DFT results

formula & space group & case & method & remark & result & experiment \\
\hline
tetragonal LaSc & P4/mmm & - & r²SCAN & doubtful: it relaxed to a cell whose proportions differ from the given one's by over 8% & volume per atom 30.9 A^3/atom & - \\
hexagonal lanthana & - & -4.5% biaxial strain in the (11-20) plane, other dimensions held & MACE-MPA-0 (machine-learned potential) & - & energy relative to the unstrained structure 53.05 meV/atom; mean in-plane stress σ$_{∥}$ (positive = tensile) -12.89 GPa & - \\
cubic YGa$_{3}$ & Pm-3m & - & PBEsol & - & minimum optical phonon frequency ω$_{min}$ at the Γ point (imaginary modes negative) 91.99 cm^-1 & - \\
monoclinic In$_{4}$Te$_{2}$SeS & Cm & -0.75% biaxial strain in the (100) plane & PET-OMat-S (machine-learned potential) & - & energy relative to the unstrained structure 0.522 meV/atom; mean in-plane stress σ$_{∥}$ (positive = tensile) -0.362 GPa & - \\
monoclinic Hf$_{4}$AuAgAl$_{6}$ & C2/m & +1% biaxial strain in the (001) plane & MACE-MPA-0 (machine-learned potential) & - & volume per atom 17.8 A^3/atom & - \\
trigonal ordered Ta$_{0.5}$Nb$_{0.5}$N & P321 & - & SevenNet-l3i5 (machine-learned potential) & - & volume per atom 11.7 A^3/atom & - \\
trigonal Cs$_{2}$LiFeF$_{6}$ & P-3m1 & - & SevenNet-0 (machine-learned potential) & - & volume per atom 18.3 A^3/atom & - \\
fluorite-type lutetium dihydride & Fm-3m & -0.5% biaxial strain in the (111) plane & PBEsol & - & volume per atom 10.1 A^3/atom & unstrained LuH2 (Fm-3m): volume 10.62 Å³/atom (diffraction) \\
tetragonal Lu$_{2}$CoAl$_{8}$ & P4/mmm & at 6 GPa & PBEsol & - & volume per atom 16.1 A^3/atom & - \\
tetragonal CuYS$_{2}$ & I-42d & on the lattice of CuInS2 & PBE & - & average nearest-neighbor distance ⟨d$_{NN}$⟩ 2.362 angstrom; average Y-site bond length (4 nearest neighbors) 2.564 angstrom & - \\
FePt2Co & P4/mmm & - & PET-OMat-S (machine-learned potential) & - & volume per atom 13.7 A^3/atom & - \\
orthorhombic Ag$_{5}$PS$_{4}$Cl$_{2}$ & Amm2 & - & HSEsol & - & calculated minimum direct energy gap 2.824 eV & - \\
perovskite lanthanum scandate & - & +1% biaxial strain in the (001) plane & PBEsol & - & hole effective mass m$_{h}$* harmonically averaged over directions 1.516 mₑ; energy relative to the unstrained structure 1.959 meV/atom; mean in-plane stress σ$_{∥}$ (positive = tensile) 2.559 GPa & - \\
TaNbW2Se8 & P-6m2 & -0.5% uniaxial strain along [11-20] & GFN1-xTB (tight binding) & - & volume per atom 18.4 A^3/atom & - \\
Rb2MnS2 & Ibam & - & PET-OMat-S (machine-learned potential) & - & volume per atom 30.4 A^3/atom & volume 29.44 Å³/atom (diffraction) \\
cubic Pb$_{3}$WS$_{6}$ & Fm-3m & - & LDA & doubtful & near-Fermi-level density of states (DOS, window half-width ≈ 0.2 eV) 0.319 states/eV per atom & - \\
hexagonal NbZrN$_{2}$ & P-6m2 & - & PBEsol & doubtful & average band velocity magnitude at E$_{F}$ 4.325 10⁵ m/s & - \\
Be3ZnO4 & Amm2 & +1.2% shear strain between [001] and [010] & RPBE & - & calculated E$_{gap}$ 3.73 eV & - \\
InSe & - & sheet, -0.75% biaxial strain in its plane & PBEsol & - & ionisation energy 6.04 eV & - \\
TiTa3Nb2C3 & Cm & -1% biaxial strain in the (001) plane & r²SCAN & - & lattice parameter a 11.00 angstrom; cell parameter along the b axis 3.093 angstrom; length of lattice vector c 7.460 angstrom; density 11.02 g/cm3; average nearest-neighbor distance ⟨d$_{NN}$⟩ 2.166 angstrom; minimum distance from Ta to its nearest neighbors 2.156 angstrom & - \\
tetragonal Li$_{2}$Au & I4/mcm & - & PBE & doubtful: it includes the strain energy of another functional's geometry & formation energy -0.43 eV atom⁻¹ & - \\
2H-tin disulfide & P-3m1 & - & LDA & - & calculated E$_{gap}$ 1.04 eV & band gap 2.3 eV (hexagonal) \\
orthorhombic Ni$_{3}$Cu$_{3}$Sn$_{2}$ & Pmm2 & - & r²SCAN & - & lattice parameter a 4.265 angstrom; cell parameter along the b axis 5.376 angstrom; length of lattice vector c 4.609 angstrom; density 9.493 g/cm3; average nearest-neighbor distance ⟨d$_{NN}$⟩ 2.582 angstrom; minimum distance from Ni to its nearest neighbors 2.598 angstrom & - \\
19H-silicon carbide & - & +2% biaxial strain in the (10-10) plane & r²SCAN & - & volume per atom 10.7 A^3/atom & unstrained SiC (P3m1): volume 10.34 Å³/atom (diffraction) \\
rhombohedral CuZr & R-3m & - & MEAM (force field) & - & volume per atom 18.1 A^3/atom & - \\
CoHg3O4 & Cm & - & PBEsol & - & near-Fermi-level density of states (DOS, window half-width ≈ 0.4 eV) 0.373 states/eV per atom; maximum atom-resolved spin moment 1.604 Bohr magnetons & - \\
B3 aluminum arsenide & - & -0.5% biaxial strain in the (001) plane & CHGNet 0.3.0 (machine-learned potential) & without LO-TO splitting & ω$_{max}$(Γ) 206 cm^-1 & unstrained AlAs (zinc blende, F-43m): highest zone-centre phonon 363 cm⁻¹ (Raman) \\
hexagonal Hf$_{2}$Ti$_{2}$AlN$_{3}$ & P6$_{3}$/mmc & -1% biaxial strain in the (0001) plane & PET-MAD-S 1.6 (machine-learned potential) & - & volume per atom 12.3 A^3/atom & - \\
rhombohedral ScGa$_{2}$AlO$_{6}$ & R3 & - & PBE & - & elastic stiffness constant C$_{33}$ 296.1 GPa; elastic stiffness constant C$_{44}$ 77.58 GPa; ν$_{H}$ 0.301; polycrystalline longitudinal elastic wave velocity v$_{l}$ 7.826 km s⁻¹; polycrystalline transverse sound velocity 4.176 km s⁻¹; θ$_{D}$ from the mean sound velocity 640.7 K & - \\
rhombohedral ScGaAl$_{2}$O$_{6}$ & R32 & R32 order with 75% unlike pairs & PBEsol & - & calculated E$_{gap}$ 4.65 eV & - \\
tetragonal Sr$_{2}$PtSeO$_{6}$ & I4/m & on the lattice of Sr2PtTeO6 & PBE & doubtful: the gap is so narrow that the bands may be crossed or inverted & calculated minimum direct energy gap 0.100 eV & - \\
tetragonal TiSi$_{2}$C$_{3}$ & I-4m2 & -2% biaxial strain in the (001) plane & PBE & without LO-TO splitting & ω$_{max}$(Γ) 837 cm^-1 & - \\